Benchmark for CdSeO4·H2O (P21/c)

Volume
- expt.: 11.59 Å³/atom (diffraction)
- calculated, r2SCAN: 11.6 Å³/atom